Calculated properties

Crystal, Symmetry, Case, observed, Functional, Remark, Result
Bi2Te3, R-3m, -, smallest direct gap 0.18 eV, GLLB-SC, -, calculated smallest direct gap 0.611 eV
(001)-oriented WIrO4 surface, P21/c, 10.4-Å-thick slab, -, PBEsol, -, work function 5.24 eV
(11-20)-oriented AlCu surface, P-6m2, 9.8-Å-thick slab, -, PBEsol, doubtful: it includes the strain energy of another functional's geometry, surface energy 1.25 J/m2
wurtzite InN, P63mc, "P-for-N substitution, 1 of 18 replaced", -, PBE+D4, -, calculated gap between filled and empty levels 0.000 eV
(100)-oriented LaNiSi surface, I41md, 4.2-Å-thick slab, -, PBE, -, mean distance to the nearest neighbour 2.478 Å; distance between the film's outermost nuclei 2.987 Å; shortest distance between two atoms 2.266 Å
Sc3TiN4, Pm-3m, -, -, LDA, -, volume 10.3 Å³/atom
hcp Cu, P63/mmc, "Au substituting for Cu, 1 in 36", -, PBE, -, density of states within about 0.4 eV of the Fermi level 0.285 states/eV per atom
orthorhombic SiP2, Pbam, "sheet, 2 layers", "bulk SiP2 (Pbam): optical gap 1.89 eV (300 K, optical absorption)", GLLB-SC, -, calculated band gap 2.20 eV
Cd3SSeTe, P3m1, -, -, PBEsol, -, bulk modulus 49 GPa
CdSiAs2, R3m, -, CdSiAs2 (I-42d): formation enthalpy -74.5 kJ/mol, PBEsol, -, formation energy 0.08 eV/atom
(0001)-oriented δ-Al3Ni2 surface, -, 4.9-Å-thick slab, -, PBE+D2, -, work function 4.43 eV
CuZnO2, P3m1, -, -, MACE-MPA-0 (machine-learned potential), -, elastic constant C44 20.51 GPa; Poisson's ratio (Hill average) 0.413
(001)-oriented NaCl-type SrO surface, -, 15.6-Å-thick slab, SrO (Fm-3m): electron affinity 1 eV, LAK, -, electron affinity 1.10 eV
(111)-oriented NaTh3 surface, Pm-3m, 14.3-Å-thick slab, -, r²SCAN, doubtful, density of states within about 0.2 eV of the Fermi level 1.294 states/eV per atom
(010)-oriented Ga3PAs2 surface, Imm2, 18.0-Å-thick slab, -, PBE, -, electron affinity 4.01 eV
(100)-oriented In5N2P2As surface, I-4m2, 5.9-Å-thick slab, -, PBEsol, -, ionization potential 4.74 eV
TiVMnCo, P4mm, -, -, PBE, -, transverse speed of sound in a polycrystal 3.380 km/s; elastic Debye temperature 485.4 K
Ga2Te5, I4/m, "neutral vacant Te site (3-fold site), 28-site supercell", "Ga2Te5 (I4/m): smallest direct gap 1.36 eV (film, optical absorption corrected for scattering)", HSE06@PBE, -, calculated widest gap near the Fermi level 1.172 eV; calculated gap between filled and empty levels 1.172 eV
ordered LiInSe0.5S1.5, C2, "neutral vacant Se site, 48-site supercell", -, r2SCAN+D3(BJ), -, calculated widest gap near the Fermi level 2.594 eV; calculated gap between filled and empty levels 2.594 eV
TiSn3S4Se4, C2/m, "neutral antisite Se on the Sn sublattice (next to 2 S and 4 Se), 24-site supercell", -, PBEsol, -, mean outward shift of the defect site's first shell of neighbours -0.057 Å; largest shift of a host atom 0.078 Å
OsSe2, Pa-3, -, "formation enthalpy -136 kJ/mol (powder, 298 K, torsion effusion decomposition pressures)", PET-OMat-S (machine-learned potential), -, formation energy -0.17 eV/atom
AlInGa10Te10Se2, -, sheet, -, PBE, doubtful, electron affinity 3.90 eV
(100)-oriented Ga2AlAs3 surface, Imm2, 6.1-Å-thick slab, -, PBEsol+D3(BJ), -, electron affinity 4.77 eV
Mn2Fe3, -, "(100) film, about 10 Å thick ({211} on the underlying cubic axes)", -, LDA, -, lattice constant a 2.400 Å; lattice constant b 5.888 Å; mean distance to the nearest neighbour 2.301 Å; height between the outermost atoms 9.367 Å